DFT results

We ran GGA-PBEsol on NiRu₂Zn (#123) and found that its C13 is 210.2 GPa, its C33 is 275.1 GPa, its C44 is 130.2 GPa, its Poisson's ratio (Hill) is 0.393, its speed of sound (longitudinal, polycrystalline) is 5.442 km s⁻¹ and its transverse wave speed c_T in a polycrystalline solid is 2.284 km s⁻¹. We ran GFN1-xTB (tight binding) on Ag2ClI (P3m1) and found that its C13 is 31.28 GPa, its C33 is 53.32 GPa and its C44 is 4.89 GPa. We ran r²SCAN on Ag₂AlGaSe₄ (#82) and found that its C13 is 50.70 GPa, its C33 is 67.68 GPa and its C44 is 20.99 GPa. We ran PBEsol+D3 on Zn2SeTe (P3m1) and found that its C13 is 36.41 GPa, its C33 is 108.6 GPa and its C44 is 17.72 GPa. When HfNbN₂ (#187) is calculated with GGA-PBEsol, the C13 is 161.2 GPa, the C33 is 609.9 GPa, the C44 is 151.1 GPa, the Poisson's ratio (Hill) is 0.257, the speed of sound (longitudinal, polycrystalline) is 6.901 km s⁻¹ and the transverse wave speed c_T in a polycrystalline solid is 3.946 km s⁻¹. When SnSi₄C₅ (#156) is calculated with GGA-PBE, the C13 is 54.90 GPa, the C33 is 472.7 GPa and the C44 is 125.8 GPa. We ran r²SCAN on Mg₂Zn₂S₃Se (#156) and found that its C13 is 40.60 GPa, its C33 is 114.9 GPa, its C44 is 21.41 GPa, its Poisson's ratio (Hill) is 0.326, its speed of sound (longitudinal, polycrystalline) is 5.432 km s⁻¹ and its transverse wave speed c_T in a polycrystalline solid is 2.762 km s⁻¹. We ran GGA-PBE on HgMg3S4 (P3m1) and found that its C13 is 38.38 GPa, its C33 is 81.92 GPa, its C44 is 16.57 GPa, its Poisson's ratio (Hill) is 0.350, its speed of sound (longitudinal, polycrystalline) is 4.744 km s⁻¹ and its transverse wave speed c_T in a polycrystalline solid is 2.280 km s⁻¹. When CaH2O2 (P-3m1) is calculated with rev-vdW-DF2, the C13 is 12.63 GPa, the C33 is 48.15 GPa, the C44 is 13.28 GPa and the Poisson's ratio (Hill) is 0.247. In experiments on it, the C13 is 8.4 GPa (single crystal, Brillouin scattering), the C33 is 32.6 GPa (portlandite), the C44 is 12 GPa (single crystal, Brillouin scattering) and the Poisson's ratio is 0.225 (portlandite, polycrystal average from single-crystal elastic constants, Brillouin spectroscopy). We ran GGA-PBEsol on Mg₂SnS₃ (#164) and found that its C13 is 50.16 GPa, its C33 is 126.5 GPa, its C44 is 47.97 GPa, its Poisson's ratio (Hill) is 0.266, its speed of sound (longitudinal, polycrystalline) is 5.790 km s⁻¹ and its transverse wave speed c_T in a polycrystalline solid is 3.271 km s⁻¹. We ran GGA-PBEsol on HfZn₂Ga (#123) and found that its C13 is 73.82 GPa, its C33 is 193.2 GPa, its C44 is 82.07 GPa, its Poisson's ratio (Hill) is 0.240, its speed of sound (longitudinal, polycrystalline) is 4.672 km s⁻¹ and its transverse wave speed c_T in a polycrystalline solid is 2.733 km s⁻¹. We ran vdW-DF-C09 on AuNiBi₂ (#164) and found that its C13 is 72.74 GPa, its C33 is 138.3 GPa, its C44 is 38.27 GPa, its Poisson's ratio (Hill) is 0.368, its speed of sound (longitudinal, polycrystalline) is 3.224 km s⁻¹ and its transverse wave speed c_T in a polycrystalline solid is 1.472 km s⁻¹. When Hg2Mg2S3Se (P3m1) is calculated with GGA-PBE, the C13 is 33.83 GPa, the C33 is 80.15 GPa, the C44 is 14.34 GPa, the Poisson's ratio (Hill) is 0.351, the speed of sound (longitudinal, polycrystalline) is 3.798 km s⁻¹ and the transverse wave speed c_T in a polycrystalline solid is 1.819 km s⁻¹. When MoNi (#123) is calculated with GGA-PBEsol, the C13 is 215.8 GPa, the C33 is 336.4 GPa, the C44 is 157.8 GPa, the Poisson's ratio (Hill) is 0.328, the speed of sound (longitudinal, polycrystalline) is 6.270 km s⁻¹ and the transverse wave speed c_T in a polycrystalline solid is 3.173 km s⁻¹. When ScGaN₂ (#166) is calculated with GGA-PBE, the C13 is 89.95 GPa, the C33 is 404.4 GPa, the C44 is 73.90 GPa, the Poisson's ratio (Hill) is 0.304, the speed of sound (longitudinal, polycrystalline) is 7.606 km s⁻¹ and the transverse wave speed c_T in a polycrystalline solid is 4.033 km s⁻¹. When HfWN₂ (#187) is calculated with GGA-PBE, the C13 is 173.0 GPa, the C33 is 433.8 GPa, the C44 is 138.2 GPa, the Poisson's ratio (Hill) is 0.272, the speed of sound (longitudinal, polycrystalline) is 5.780 km s⁻¹ and the transverse wave speed c_T in a polycrystalline solid is 3.234 km s⁻¹.